DFT results

Within DFT (LDA), CsInClBr in P4mm is found to have a calculated band gap of 2.46 eV.
Within DFT (LDA), NiCo4Si10 in Immm (at 4 GPa) is found to have a calculated band gap of 0.00 eV.
Within DFT (LDA), AlGaAs2 in P3m1 (P3m1 atomic arrangement with 17% mixed pairs) is found to have a calculated band gap of 0.72 eV.
Within vdW-DF-cx, BiRuAl2Se6 in R3 (at 5 GPa) is found to have a calculated band gap of 0.00 eV.
MgCaF4 in Cmc21 (at 4 GPa) was studied in HSE06@PBE, where its calculated band gap equals 9.11 eV.
Within BLYP, AgInRbKCl6 in F-43m is found to have a calculated band gap of 0.96 eV.
Within DFT-PBE, clinoenstatite-type magnesium metagermanate (under uniaxial strain of +3.6% in the [001] direction) is found to have a calculated band gap of 2.59 eV. Experiment gives unstrained MgGeO3 (Pbca) an optical gap of 5.68 eV (polycrystal, 295 K, diffuse reflectance).
Hf2GeO6 in Immm was studied in DFT-HSE06, where its calculated band gap equals 2.27 eV.
In8GeSiO16 in P-1 was studied in HSE06@PBE, where its calculated band gap equals 2.66 eV.
Within GW (G₀W₀@PBE), SiSSe in P3m1 (+0.75% shear strain between [1-100] and [0001]) is found to have a calculated band gap of 1.42 eV.
Sn2Si3C2Ge3 in R3m (-2.4% biaxial strain in the (0001) plane) was studied in DFT-PBE, where its calculated band gap equals 0.00 eV.
Within DFT-HSE06, rock-salt tin(II) telluride in Fm-3m is found to have a calculated band gap of 0.24 eV. Experimentally, it has a band gap of 0.18 eV (NaCl type, at L).
A 2D sheet of GeSb2Te4 (GST124) (in-plane εxx = εyy = +1.5%) was studied in HSE06@PBE, where its calculated band gap equals 0.58 eV.
Within DFT-PBEsol, Cr3Fe3GaBi in Pm (-4.5% uniaxial strain along [100]) (remark: doubtful) is found to have a calculated band gap of 0.00 eV.
Within DFT (LDA), HfCdCl6 in R-3m is found to have a calculated band gap of 3.59 eV.
Within DFT-HSE06, cubic Ba2BiTaO6 in Fm-3m (-0.8% biaxial strain in the (001) plane) is found to have a calculated band gap of 3.73 eV. Measurements on Ba2BiTaO6 (R-3) find a band gap of 3.2 eV (film, 40 nm, optical absorption).
Within SCAN, Sr2TiSnO6 in P4/mmm is found to have a calculated band gap of 3.30 eV.
Within r²SCAN0, Mg3P2 in P-3m1 is found to have a calculated band gap of 2.77 eV. When Mg3P2 (Ia-3) is measured, the band gap is 1.6 eV (approximate value).
Ga2SeS in P-6m2 (uniaxial [1-100] strain of -2.4%, laterally clamped) was studied in PBE+D3(BJ), where its calculated band gap equals 1.18 eV.
ScGa2AlO6 in R3 was studied in DFT (LDA), where its calculated band gap equals 3.59 eV.
Within DFT-PBE, Ta3WMo3 in R3m (-2.25% biaxial strain in the (0001) plane) is found to have a calculated band gap of 0.00 eV.
Within HSEsol, AlBN2 in P-6m2 is found to have a calculated band gap of 3.61 eV.
Within MS2, ScInN2 in P3m1 is found to have a calculated band gap of 1.48 eV.
Ti2ZnMgO6 in Cm was studied in DFT-PBEsol, where its calculated band gap equals 3.11 eV.